[PBEsol] antiperovskite GaCo₃N: magnetization M = 0.47 μB/atom
[LAK] VFeCoGe (F-43m), -2.25% uniaxial strain along [111] (remark: doubtful): magnetization M = 0.50 μB/atom; vs measured: unstrained VFeCoGe (alloy, Im-3m): saturation moment per atom 0.4481 μB (100 K, magnetization isotherm to 3 T)
[RPBE] zirconium vanadium selenide (ZrVSe₄) (Pc), -3.6% biaxial strain in the (001) plane: magnetization M = 0.18 μB/atom
[PBEsol] magnesium cobalt oxide (MgCo₃O₄) (Amm2) (remark: not the ground state): magnetization M = 1.11 μB/atom